Computed values

* PbSb2O6-type calcium metaantimonate (space group P-31m): DFT-HSE06 V/N 13.4 Å^3/atom [experiment: volume 13.27 Å³/atom (294 K, diffraction)]
* NaZn₂GaSe₄ (space group I-42m): r2SCAN+rVV10 V/N 24.3 Å^3/atom